First-principles data

Formula  Space group  Case  Method  Remark  Result  lab value
Bi3Co  Pnma  -  GGA-PBE  -  unit-cell parameter a 8.930 angstrom; b lattice parameter 4.088 angstrom; c lattice constant 11.81 angstrom  a = 8.846, b = 4.07, c = 11.56 Å (on the paper's own axes)
ordered Hf0.5Zr0.5As2  Pmn2_1  neutral missing zirconium atom, 24-site supercell  GGA-PBEsol  -  average nearest-neighbor outward relaxation at the defect site -0.033 angstrom; maximum change in position of a host atom 0.202 angstrom  -
KCaCO3F  P-6m2  (11-20) surface, 10.3 Å film  WC  -  ionisation energy 5.43 eV  -
anti-NiAs-type niobium nitride  -  neutral missing niobium atom, 36-atom simulation cell, N-rich chemical potentials  r2SCAN+rVV10  doubtful: it includes the strain energy of another functional's geometry  formation energy E_f -0.54 eV  -
RuTiCa2O6  P4/mmm  -  GGA-PBE  -  calculated VBM–CBM gap 0.00 eV  -
SnGeSi (110)  C2/m  7.9-Å-thick slab passivated with hydrogen  HSE  -  ionisation energy 5.33 eV  -
Ta2W2Se7Te  P3m1  I substituting for Se (site 5 of 7), 1 in 21  optB88-vdW  -  D(E) averaged from about 0.4 eV below to about 0.4 eV above E_F 0.418 states/eV per atom  -
Ag6LiInS4  I222  -  GGA-PBEsol  -  density ρ 5.496 g cm⁻³; average nearest-neighbour interatomic distance 2.412 angstrom; unit-cell parameter a 7.107 angstrom; b lattice parameter 7.808 angstrom; c lattice constant 9.770 angstrom; avg. distance from Li to its 4 NNs 2.436 angstrom  -